DFT results

## NbSn2 (I4/mmm), (100) surface, 3.6 Å film
r²SCAN+SOC results
N(E) within ~0.2 eV of EF: 1.197 states/eV per atom

## cubic perovskite KUO3
GGA-PBEsol results
highest Γ-point phonon frequency of the simulation cell: 805.4 cm-1
highest spin moment of any atom: 0.841 Bohr magnetons
experiment: ordered moment = 0.2 μB (for U, roughly, at a low temperature, by neutron diffraction, on a powder)

## MgAl2B6 (P6/mmm)
r2SCAN meta-GGA results
N(E) within ~0.2 eV of EF: 0.084 states/eV per atom

## PdPtNi2Si4 (Pm)
GGA-PBEsol results
longitudinal wave velocity of the polycrystalline aggregate: 5.938 km s⁻¹
transverse sound velocity vt of the polycrystalline aggregate: 3.099 km s⁻¹
Debye temperature ΘD from the average sound velocity: 435.7 K

## MgRhZn (I4mm), Sn_Zn, 1/9 substitution
HSEsol results
N(E) within ~0.4 eV of EF: 0.214 states/eV per atom

## Ta5W2CN6 (P3m1), Ti_W (site 2 of 2), 16.7% Ti substitution
r2SCAN meta-GGA results
N(E) within ~0.4 eV of EF: 0.244 states/eV per atom

## Ca2Mg3Pd (R-3m), Zn_Mg, 8.33% Zn substitution
HSE06 hybrid DFT results
N(E) within ~0.4 eV of EF: 0.473 states/eV per atom

## Ni2AuCuSn4 (P-3m1), Cd_Sn (next to 3 Cu and 3 Ni), 1/16 substitution
r2SCAN meta-GGA results
unit-cell parameter a: 4.079 Å
c: 10.34 Å
average nearest-neighbor distance at the 6-coordinate dopant site: 2.711 Å
volume change per atom: -0.036 %